Computed values

r²SCAN predicts that ErSc4SbAs4 (space group I4/m) has a shear modulus G of 54 GPa and a Young's modulus E of 135 GPa. r²SCAN gives Pb2SbF7 (space group Cmc2_1) a shear modulus G of 18 GPa and a Young's modulus E of 45 GPa. r²SCAN gives the (100) surface of Cu4In4PTe7 (space group F-43m) an E_surf of 0.5 J m-2. r²SCAN gives FeNiPt (space group Cmcm) a largest atom-resolved magnetic moment of 3.28 μ_B, a Js of 1.33 T, an absolute DOS spin polarization at EF of 49 % and an energy by which FM order is favored over the best competing order of 70 meV per magnetic atom. r²SCAN predicts that ThP2 (space group Pnma) has an average volume per atom of 22 A^3/atom. r²SCAN gives high-temperature LaBO3 (100) an E_surf of 0.8 J m-2. HSE predicts that Si11C13 (space group Cm) has an average volume per atom of 10 A^3/atom. r²SCAN gives CdCl2 (space group P4_2/mnm) an average volume per atom of 25 A^3/atom. Experimentally, CdCl2 (R-3m) has a volume of 24.94 Å³/atom (diffraction). r2SCAN+rVV10 predicts that HgGe10 (space group P6/mmm) has a bulk modulus B of 65 GPa. r²SCAN gives Bi4Rh6O19 (space group P1) a bulk modulus B of 43 GPa. r²SCAN predicts that LiMgGeO2(BO3) (space group Pbam) has a r2SCAN electronic dielectric constant of 3.17. r2SCAN+rVV10 predicts that the (001) surface of monoclinic MnSb2S4 (space group C2/m) has an E_surf of 0.2 J m-2. r2SCAN+rVV10 predicts that Nd4PoTe5 (space group Pmc2_1) has a ΔHf of -1.7 eV/atom. r²SCAN gives Gd3O(CO3)3(OH) (space group C2) a ΔHf of -2.5 eV/atom. HSE gives KBa3Al5SiO12Te (space group P2) a computed Eg (direct) of 3.44 eV and a computed E_gap with SO coupling of 3.25 eV. r2SCAN+rVV10 predicts that Cs3Ag3Sb2 (0001) (space group R-3m) has an ionization energy of 2.7 eV.